First-principles data

We ran PBE+D3(BJ) on ReSSe in P63mc and found that its a is 3.126 Å, its c-axis length is 12.60 Å, its crystallographic density Dx is 9.260 g/cc and its mean nearest-neighbour (NN) spacing is 2.435 Å.
When LiF2H in R-3m is calculated with PBE, the a is 3.044 Å, the c-axis length is 13.26 Å, the crystallographic density Dx is 2.151 g/cc and the mean nearest-neighbour (NN) spacing is 1.374 Å. Measurements on LiF2H (R-3m) find a = 3.003, c = 13.186 Å (CsCl2I type) and a density of 2.22 g/cm³.
We ran PET-OMAD-S (machine-learned potential) on PtPdTe2Se2 in Pm (at 1 GPa) and found that its volume per atom is 21.3 A^3/atom.
When Cu3Bi in Fm-3m is calculated with PBEsol, the D(E) averaged from about 0.2 eV below to about 0.2 eV above EF is 0.339 states/eV per atom and the average vF is 7.819 10⁵ m/s.
We ran WC on HgZn5SeTe5 in P3m1 (remark: doubtful: the gap is so narrow that the bands may be crossed or inverted) and found that its calculated smallest valence-to-conduction band gap at the same k-point is 0.054 eV.
We ran PBE on AlTaO4 in C2/m and found that its d_min(Al–first shell) is 1.840 Å and its largest Al–ligand distance in the first coordination shell is 2.006 Å.
We ran r2SCAN on Mn3Pt in P-4m2 and found that its total magnetic moment per atom is 0.00 μ_B/atom.
When C40 CrSi2 is calculated with PBE, the a is 4.413 Å, the c-axis length is 6.372 Å, the crystallographic density Dx is 5.014 g/cc and the mean nearest-neighbour (NN) spacing is 2.476 Å. Measurements on it find a = 4.42, c = 6.35 Å (C40) and a density of 5 g/cm³ (300 K).
We ran PBEsol on TaW2Ge3Si3 in Cm and found that its enthalpy of formation is -0.28 eV per atom.
When NbW2Mo in P4mm is calculated with PBEsol, the volume per atom is 16.0 A^3/atom.
We ran PBEsol on Al3NPAs in P3m1 (+2.4% uniaxial strain along [0001]) and found that its a is 3.630 Å, its c-axis length is 9.311 Å, its crystallographic density Dx is 3.140 g/cc and its average transverse strain is -0.667 %.
We ran PET-MAD-S 1.6 (machine-learned potential) on InGaAsSb in R3m (+0.75% uniaxial strain along [11-20]) and found that its strain energy is 0.386 meV/atom and its uniaxial stress (+ tensile, − compressive) is 0.566 GPa.
When GaAlP2 in P3m1 is calculated with PBE, the volume per atom is 20.9 A^3/atom.
We ran LDA on PbGeO4 in Cmmm and found that its volume per atom is 11.4 A^3/atom.
We ran PBEsol on Ba3ZrTi2O9 in Cmm2 (+0.8% biaxial strain in the (100) plane) and found that its largest Ba–ligand distance in the first coordination shell is 3.003 Å and its perpendicular strain ε⊥ along the (100) normal is -0.454 %.
We ran PBE0 on anatase-type ZrO2 in I41/amd and found that its calculated band gap is 6.35 eV. Measurements on ZrO2 (P21/c) find a band gap of 5.5 eV.
When ThTc2Si2 in I4/mmm (-1.6% biaxial strain in the (001) plane) is calculated with optB86b-vdW, the D(E) averaged from about 0.2 eV below to about 0.2 eV above EF is 0.992 states/eV per atom, the strain energy is 3.589 meV/atom and the average in-plane normal stress (+ tensile, − compressive) is -2.337 GPa.
When TiSn2SiO8 in P3m1 is calculated with AM05, the effective mass of electrons is 0.73 mₑ.
We ran rSCAN on cubic perovskite SrHfO3 (at 2 GPa) (remark: doubtful) and found that its harmonic mean of the directional hole effective masses is 1.234 mₑ.
We ran HSE03 on α-GeTe (-1% biaxial strain in the (0001) plane) and found that its calculated smallest valence-to-conduction band gap at the same k-point is 0.607 eV.
We ran PBEsol+D3(BJ) on clinoenstatite-type MgGeO3 (at 1.5 GPa) and found that its effective mass of electrons is 0.34 mₑ.
We ran PET-OMAD-S (machine-learned potential) on In6GaAlN8 in Pm (remark: without LO-TO splitting) and found that its highest optical phonon frequency at Γ is 699 cm-1.
We ran MACE-MPA-0 (machine-learned potential) on In2GeSiO7 in C2/m (C2/m order with 100% unlike pairs) and found that its enthalpy of formation is -2.10 eV per atom.
When Ba2BiTaO6 in P21/c is calculated with r2SCAN, the average distance from the Ba site to its 6 nearest neighbors is 2.878 Å.